First-principles data

1. PuGe (space group #62), +1.5% (100) biaxial strain: HSE net magnetic moment 2.91 μB/atom
2. Sr3WS6 (space group C2/m): HSE calculated band gap 1.06 eV
3. SnAg2MgSe4 (space group #121), +1.5% (110) biaxial strain: HSE calculated band gap 1.01 eV
4. Pt3WTi2 (space group #156), under an applied pressure of 3 GPa: GGA-PBEsol spin polarisation near the Fermi level -0.14 %, largest spin moment on one atom 0.202 μB
5. half-Heusler NiErSb (space group #216), +2% (110) biaxial strain: HSE12s calculated band gap 0.00 eV
6. TaP (space group #109), -1% [001] uniaxial strain: SCAN+rVV10 volume 15.4 Å³/atom
7. ordered AuAl0.5Ga0.5Se2 (space group #82): HSE calculated smallest direct gap 0.762 eV, median energy of the optical transitions 5.232 eV
8. chalcopyrite ZnGeAs2 (space group #122), +0.8% [100] uniaxial strain: r²SCAN volume 22.6 Å³/atom; vs measured: unstrained ZnGeAs2 (I-42d): volume = 22.40 Å³/atom (diffraction)
9. PtS (space group #131), -1.5% (001) biaxial strain: r²SCAN strain normal to the (001) plane 1.216 %
10. HfSi2O6 (space group #5): MACE-MPA-0 (machine-learned potential) volume 16.4 Å³/atom
11. ZnCsP (space group #187), -1.6% [1-100] uniaxial strain: GGA-PBEsol volume 27.1 Å³/atom
12. InCu6O8 (space group #225): r²SCAN lattice constant a 9.151 Å, density 5.410 g/cm³, mean distance to the nearest neighbour 1.929 Å
13. MnNi2In3 (space group P4/mmm): r²SCAN net magnetic moment 0.00 μB/atom
14. PdLa4O7 (space group #12), ε = +1% along [001], all other strain components zero: GGA-PBEsol calculated band gap 0.29 eV
15. Cu2Sn2PBi3 (space group #5): r²SCAN formation energy 0.12 eV/atom
16. C9H6FeO8 (space group #2), under an applied pressure of 1 GPa: PET-MAD-S 1.6+D3(BJ) (machine-learned potential) lowest optical phonon at the zone centre (negative if imaginary) 43.84 cm⁻¹
17. VGe2 (space group P6222), +2% biaxial strain in the (0001) plane: DFT-LDA (remark: doubtful: the average over energy may be far from the value at the Fermi level itself, and can even change the other way) density of states within about 0.2 eV of the Fermi level 0.602 states/eV per atom
18. HgMgCd4Se4Te2 (space group #25), under an applied pressure of 3 GPa: r²SCAN0+SOC calculated band gap 1.99 eV
19. Co2FeHf3 (space group #164), sheared by +6.75% between the [11-20] and [1-100] axes: BEEF-vdW density of states within about 0.4 eV of the Fermi level 0.697 states/eV per atom, spin polarisation near the Fermi level 20.31 %, largest spin moment on one atom 0.941 μB
20. ordered HgS0.8Te0.2 (space group #82): DFT-LDA calculated band gap 0.00 eV
21. CrO (space group P42/mmc), -2.4% biaxial strain in the (001) plane: GGA-PBEsol strain normal to the (001) plane 1.915 %
22. PtFe7 (space group #139): PBEsol+DMFT largest lasting moment of a d shell in the paramagnet 2.072 μB, largest instantaneous moment of a d shell 2.516 μB
23. K2MnGeF6 (space group R-3): PBEsol+U+SOC largest spin moment on one atom 4.693 μB, largest orbital moment on one atom, in size 0.002 μB
24. Ca3Zn2As4 (space group C2/m): DFT-LDA density of states within about 0.2 eV of the Fermi level 0.151 states/eV per atom
25. ReWMoNbSe8 (space group #25), (010) biaxial strain, ε_∥ = +1.5%, ε_⊥ = 0: r²SCAN+D3(BJ) density of states within about 0.4 eV of the Fermi level 0.389 states/eV per atom, energy relative to the unstrained cell 5.849 meV/atom, mean in-plane stress, positive in tension 3.014 GPa
26. NbSn3S5Se3 (space group Cm), at 1 GPa: GGA-PBEsol density of states within about 0.4 eV of the Fermi level 0.295 states/eV per atom
27. Ni2Pd (space group #164): r²SCAN density of states within about 0.2 eV of the Fermi level 1.344 states/eV per atom, mean Fermi velocity 2.942 10⁵ m/s, spin polarisation near the Fermi level -78.71 %, largest spin moment on one atom 0.854 μB
28. ZrScMg (space group #107): MACE-MPA-0 (machine-learned potential) lowest optical phonon at the zone centre (negative if imaginary) 159.3 cm⁻¹
29. NbMoSi (space group Pnma): r²SCAN density of states within about 0.4 eV of the Fermi level 0.645 states/eV per atom
30. SiSb4Se7 (space group #164), at the lattice parameters of SiBi4Se7: rVV10 shear modulus (Hill average) 19.34 GPa, Young's modulus (Hill average) 46.93 GPa, elastic constant C11 74.05 GPa, elastic constant C12 17.12 GPa, elastic constant C13 14.57 GPa, elastic constant C33 29.30 GPa
31. ordered Cd0.4Hg0.6S0.4Se0.6 (space group #8): r²SCAN volume 27.9 Å³/atom
32. PbZnAg2Ba (space group #44): PET-MAD-S 1.6 (machine-learned potential) lowest optical phonon at the zone centre (negative if imaginary) 54.34 cm⁻¹